Simulation summary

compound; symmetry; system; functional; V/N [Å^3/atom]; experiment
B3Al5N8; Pm; -; r²SCAN; 8.7; -
potassium silver selenide (K5AgSe3); P-62m; -; r²SCAN; 36.5; -
In4Sn; C2/m; -0.75% biaxial strain in the (001) plane; GGA-PBE; 26.9; -
Sc2AlGa3Sb6; Cm; at 1.5 GPa; PET-MAD-S 1.6 (machine-learned potential); 24.6; -
zinc tantalum oxide (Zn4Ta2O9); P-3c1; -1.5% (0001) biaxial strain; LDA; 10.4; -
rock-salt GeS; Fm-3m; -; LDA; 18.5; GeS (Pnma): volume 20.48 Å³/atom (diffraction)
2H-InAs; -; +1% (0001) biaxial strain; SevenNet-0 (machine-learned potential); 30.0; unstrained InAs (F-43m): volume 27.79 Å³/atom (diffraction)
intermetallic Ga2InBi3; P-3m1; -; PET-OMAD-S (machine-learned potential); 26.8; -
intermetallic TbYNi4; F-43m; -2% (001) biaxial strain; PET-OMat-S (machine-learned potential); 15.0; -
zirconium indium sulfide (Zr2InS3); P-3m1; -; GGA-PBE; 22.1; -
zirconium tin titanium oxide (Zr2SnTiO8); I-42m; -; MACE-MPA-0+D3(BJ) (machine-learned potential); 11.2; -
tungsten phosphide (WP); P-6m2; -; LAK; 14.6; WP (Pnma): volume 14.39 Å³/atom (diffraction)